Computed values

Q: What does GGA-PBE give for PtPdSi2 [Pmn21]?
A: The mean atomic volume is 15 Å^3/atom.

Q: What does LDA give for TaNbWC3 [I4mm]?
A: The mean atomic volume is 10 Å^3/atom.

Task: estimate the GGA-PBEsol result for TiGaO3 [R3c].
Answer: mean atomic volume 10 Å^3/atom

In the lab, TaS2 (P63/mmc) shows a volume of 19.18 Å³/atom (diffraction).
Q: What does PBE+D3(BJ) give for 2H-tantalum disulfide?
A: The mean atomic volume is 19 Å^3/atom.

Q: What does LDA give for Zn4Te3Se [Amm2]?
A: The mean atomic volume is 25 Å^3/atom.

Q: What does r²SCAN give for zinc-blende SiSn?
A: The mean atomic volume is 27 Å^3/atom.

Task: estimate the rigid-ion Morse (force field) result for MgZnO2 [Pmmn].
Answer: mean atomic volume 9 Å^3/atom

Q: What does LDA give for Sc2YInO6 [R3]?
A: The mean atomic volume is 12 Å^3/atom.

Task: estimate the PET-OMAD-S (machine-learned potential) result for Sc6AlGa3N10 [Amm2].
Answer: mean atomic volume 10 Å^3/atom

Task: estimate the optB88-vdW result for In2Al5PAs6 [Cm].
Answer: mean atomic volume 25 Å^3/atom

Measurements on Au (Fm-3m) find a volume of 16.88 Å³/atom (293 K, diffraction).
Task: estimate the PET-OMAD-S (machine-learned potential) result for gold.
Answer: mean atomic volume 17 Å^3/atom

Q: What does GGA-PBE give for TaAl [P-6m2]?
A: The mean atomic volume is 17 Å^3/atom.

Task: estimate the r²SCAN result for Al2AsSb [Cm].
Answer: mean atomic volume 26 Å^3/atom

Task: estimate the r²SCAN result for Hf5CN4 [I4/m].
Answer: mean atomic volume 12 Å^3/atom

Q: What does PET-OMAD-S (machine-learned potential) give for Pd3Hg [P63/mmc]?
A: The mean atomic volume is 16 Å^3/atom.

Q: What does r²SCAN give for MgZnTe2 [P3m1]?
A: The mean atomic volume is 31 Å^3/atom.